DFT results

compound; symmetry; measured; theory; rigidity modulus [GPa]; modulus of elasticity in tension [GPa]
Mo2AlC; P-6m2; -; r²SCAN; 110; 282
SrY2Sc2Si2S; P4/mmm; -; r²SCAN; 45; 111
Bi2InBa2F; P2_12_12_1; -; r²SCAN+rVV10; 16; 42
ZrHf2Si2Se; Pmmn; -; LDA; 72; 183
V3AlO6; R-3; -; r²SCAN; 92; 240
Y6Ge5Te; Cmcm; -; r²SCAN; 48; 119
Fe4LaCaBa2O10; Pmmm; -; r²SCAN+U; 73; 186
KCa7InSn6Te7O42; P3; -; r²SCAN+rVV10; 50; 129
LiSbSeS; Pnma; -; r²SCAN+rVV10; 11; 28
TaTi2Ge2C2; P-3m1; -; r²SCAN; 117; 290
GaAl3O6; P-1; -; r²SCAN; 104; 266
pyrite-type CdS2; -; -; LDA; 27; 73
Pt4Zn5Mg3O16; Cmm2; -; r²SCAN; 64; 169
Ni9Mg2O13; Cm; -; r²SCAN; 74; 196
MoWInO4; P1; -; r²SCAN; 29; 72
Ti3Ni2Si; Fd-3m; -; PBEsol; 68; 180
Co3MnWTiGe3; Pmn2_1; -; r²SCAN; 93; 235
BaZrO3; I4/mcm; BaZrO3 (Pm-3m): shear modulus 103 GPa, Young's modulus 243 GPa; r²SCAN; 97; 243
PtIrRh; P4/nmm; -; r²SCAN; 141; 367
Ir2Hg2O7; Fd-3m; -; r²SCAN; 84; 220
SrSi4O9; Pbcm; -; r²SCAN; 34; 82
AlAu4S4; I-42m; -; r²SCAN; 13; 33
Pt3Co2Nb10; Pmn2_1; -; r²SCAN; 95; 248
Zr2O; P-31m; -; r²SCAN; 95; 240
TiTaMo; Cm; -; r²SCAN; 33; 93
Ti2ZrN3; P3_112; -; r²SCAN; 173; 429
orthorhombic lanthanum titanium trioxide; -; -; r²SCAN; 73; 193
WTa4Ge3; I4/mcm; -; r²SCAN; 117; 298
yttrium thiophosphate (YPS4); I4_1/acd; -; r²SCAN+rVV10; 26; 66
Hf5Ge4; Pnma; -; r²SCAN; 80; 200
Ag2Cs3H4Br4F5; P-42m; -; r²SCAN+rVV10; 7; 18
pyrochlore Pt2Dy2O7; -; -; r²SCAN; 104; 270